1. rhombohedral CaGe₂As₂ [R3̄m, rhombohedral], isolated sheet, 2L: MS-PBEl theoretical smallest direct gap 0.266 eV
2. Cd4HgSTe4 [R3m], (11-20) surface, 4.5 Å film: HSE06 theoretical smallest direct gap 2.587 eV
3. trigonal cesium rhodium selenide CsRhSe₂ [P3̄m1, trigonal]: vdW-DF2 theoretical smallest direct gap 0.940 eV
4. Si4CGe3 [P3m1], (11-20) surface, 9.2 Å film: rev-vdW-DF2 theoretical smallest direct gap 0.474 eV
5. GaAl₃P₃As, (112̄0)-oriented film, thickness: approx. 10 Å, indexing: ordered cell: HSE06 theoretical smallest direct gap 2.513 eV
6. Cs2BaI4 [C2/m], (010) surface, 7.6 Å film: HISS theoretical smallest direct gap 4.240 eV
7. tetragonal barium indium telluride BaIn₂Te₄(100) slab [I422, tetragonal], thickness t = 4.2 Å: HSE06 theoretical smallest direct gap 2.489 eV
8. SrInN [P4/nmm], (100) surface, 5.8 Å film: HSE06 theoretical smallest direct gap 0.843 eV
9. cubic SiN₂(001) slab [Pa3̄, cubic], thickness t = 8.9 Å: HSE06 theoretical smallest direct gap 4.813 eV
10. cesium gold telluride CsAuTe, (001)-oriented film, thickness ≈ 14 Å, Na substituted for the outermost Cs: HSE06 theoretical smallest direct gap 1.549 eV
11. monoclinic In₇GaSe₅S₃ [Pm, monoclinic], isolated sheet, 1-layer: PBEsol+D3(BJ) theoretical smallest direct gap 1.734 eV
12. monoclinic Hf₂N₂O(010) slab [P2₁/m, monoclinic], thickness t = 3.4 Å: HSE06 theoretical smallest direct gap 3.298 eV
13. monoclinic cobalt iodide CoI₃ [C2/m, monoclinic], isolated sheet, 3L: MGGAC theoretical smallest direct gap 1.386 eV
14. tetragonal HfGeO₄(110) slab [I4₁/amd, tetragonal], thickness t = 11.8 Å: HSE06 theoretical smallest direct gap 5.383 eV
15. monoclinic AsP₅ [Cm, monoclinic], isolated sheet, 2L: sX-LDA theoretical smallest direct gap 0.965 eV
16. Ga5P4Sb [I-4]: HSE12s+SOC theoretical smallest direct gap 2.258 eV
17. trigonal potassium bismuth sulfide KBiS₂(101̄0) slab [P3̄m1, trigonal], thickness t = 10.5 Å: HSE06 theoretical smallest direct gap 2.526 eV; vs measured: bulk KBiS2 (alloy, Fm-3m): band gap = 1.23 eV (diffuse reflectance)
18. orthorhombic strontium hafnium sulfide Sr₂HfS₄ [Pbam, orthorhombic]: PBEsol theoretical smallest direct gap 1.299 eV
19. tetragonal TlIO₄(100) slab [I4₁/a, tetragonal], thickness t = 8.8 Å: HSE06 theoretical smallest direct gap 3.726 eV
20. wurtzite CdO(112̄0) slab, thickness t = 9.1 Å: HSEsol theoretical smallest direct gap 1.712 eV; vs measured: CdO (Fm-3m): smallest direct gap = 2.22 eV (polycrystal, optical, degenerate n-type, annealed at 800 C, Burstein shifted, photocurrent spectroscopy)
21. monoclinic barium copper hafnium sulfide Ba₂Cu₂HfS₅(010) slab [C2/m, monoclinic], thickness t = 3.9 Å: r2SCAN theoretical smallest direct gap 2.232 eV
22. orthorhombic yttrium telluride Y₂Te₃(100) slab [Fddd, orthorhombic], thickness t = 8.6 Å: HISS theoretical smallest direct gap 1.791 eV
23. rhombohedral KBiSSe [R3m, rhombohedral]: r2SCAN theoretical smallest direct gap 1.984 eV
24. monoclinic Cd₃SeTe₂(010) slab [Cc, monoclinic], thickness t = 13.5 Å: HISS theoretical smallest direct gap 2.210 eV
25. Lu2ZrO5, (001) film, about 11 Å thick (on the ordered crystal's own axes), with Y for the outermost Lu: HSE06 theoretical smallest direct gap 4.481 eV
26. rhombohedral InAlAsSb(112̄0) slab [R3m, rhombohedral], thickness t = 4.3 Å: HISS theoretical smallest direct gap 2.412 eV
27. SrLaAgSe3 [P21/m], (100) surface, 15.3 Å film: HISS+SOC theoretical smallest direct gap 2.398 eV
28. monoclinic MgGe₂I₆ [C2/m, monoclinic]: HSE06 theoretical smallest direct gap 3.013 eV
29. trigonal sodium scandium bromide Na₃ScBr₆(0001) slab [P3̄1c, trigonal], thickness t = 6.5 Å: HSE12 theoretical smallest direct gap 5.472 eV
30. hexagonal CaZnPH(112̄0) slab [P6₃mc, hexagonal], thickness t = 4.0 Å: HISS theoretical smallest direct gap 3.275 eV
31. Cs2Li3At5 [C2/m], (010) surface, 9.6 Å film: HSEsol theoretical smallest direct gap 3.853 eV
32. PbSnS2 [P21/c]: HISS theoretical smallest direct gap 1.804 eV